According to DFT-PBEsol, AuCu2Sb (F-43m) (remark: without LO-TO splitting) has an ω_max(Γ) of 109 cm-1.
At the DFT-PBE level, 2H-SiC (P63mc) (-2% uniaxial strain parallel to [1-100]) (remark: without LO-TO splitting) shows an ω_max(Γ) of 823 cm-1. In experiments on unstrained SiC (3-layer polytype, F-43m), the highest zone-centre phonon is 795 cm⁻¹ (Raman).